Calculated properties

MACE-MPA-0 (machine-learned potential) gives rhombohedral Ti4S7Te (R3m) a bulk modulus B of 48 GPa. Stillinger-Weber (force field) gives trigonal Zn2SeTe (P3m1) a bulk modulus B of 78 GPa. MACE-MPA-0 (machine-learned potential) predicts that rhombohedral Nb3Hf2C5 (R-3m) has a bulk modulus B of 308 GPa. Measurements on unstrained WSe2 (P63/mmc) find a bulk modulus of 72 GPa. optB88-vdW predicts that hexagonal tungsten diselenide (P63/mmc) (with the lattice vectors of WS2) has a bulk modulus B of 113 GPa. MACE-MPA-0 (machine-learned potential) gives trigonal Cd4S3Te (P3m1) a bulk modulus B of 43 GPa. MACE-MPA-0 (machine-learned potential) gives Mn3Fe2O5 (R-3m) a bulk modulus B of 178 GPa. PBEsol gives orthorhombic TiGeO4 (Cmmm) (with the lattice vectors of SnGeO4) a bulk modulus B of 158 GPa. PET-OMat-S (machine-learned potential) predicts that trigonal PtVTe4 (P-3m1) has a bulk modulus B of 35 GPa. Measurements on C (Fd-3m) find a bulk modulus of 444.8 GPa (diamond, single crystal, natural isotopic composition, 1.1% 13C, Brillouin scattering). PBE predicts that diamond (carbon) has a bulk modulus B of 426 GPa. rigid-ion Morse (force field) predicts that rhombohedral SnMg2GeO6 (R3) has a bulk modulus B of 165 GPa. rSCAN predicts that L12 Pd3Ti has a bulk modulus B of 201 GPa. r2SCAN gives cubic Sn5Si3 (P-43m) a bulk modulus B of 57 GPa. SevenNet-0 (machine-learned potential) gives orthorhombic TaZrSi4 (Pmma) a bulk modulus B of 155 GPa. SevenNet-l3i5 (machine-learned potential) predicts that monoclinic Pb2SbTaS6 (C2/m) has a bulk modulus B of 53 GPa. MACE-MPA-0 (machine-learned potential) predicts that tetragonal Al5PAs4 (I-4) has a bulk modulus B of 88 GPa. PET-OMat-S (machine-learned potential) gives rhombohedral TaSiC2 (R3m) a bulk modulus B of 193 GPa. When Pd3Fe (atomically ordered cubic (Cu3Au type), Pm-3m) is measured, the bulk modulus is 188 GPa (single crystal, high-pressure single-crystal neutron diffraction). EAM (force field) gives tetragonal Pd3Fe (P4/mmm) (remark: not the ground state) a bulk modulus B of 186 GPa. SevenNet-l3i5 (machine-learned potential) gives tetragonal VNb4N5 (I4/m) a bulk modulus B of 293 GPa. As measured, ZnTe (zincblende, F-43m) has a bulk modulus of 51 GPa. LDA gives wurtzite zinc telluride (P63mc) a bulk modulus B of 50 GPa. PET-OMAD-S (machine-learned potential) predicts that Pb3Ge2Sn (P3m1) has a bulk modulus B of 37 GPa. LDA gives trigonal SnGeS4 (P-3m1) a bulk modulus B of 44 GPa. As measured, ZrSiS (P4/nmm) has a bulk modulus of 141 GPa (tetragonal PbFCl-type, high-pressure synchrotron XRD). MACE-MPA-0 (machine-learned potential) gives tetragonal zirconium silicon sulfide (P4/nmm) a bulk modulus B of 144 GPa. In experiments on AlN (P63mc), the bulk modulus is 208 GPa (wurtzite, powder, high-pressure XRD). PBE predicts that wurtzite aluminum nitride (P63mc) has a bulk modulus B of 194 GPa. PET-OMat-S (machine-learned potential) gives tetragonal RuCo (P4/mmm) a bulk modulus B of 229 GPa.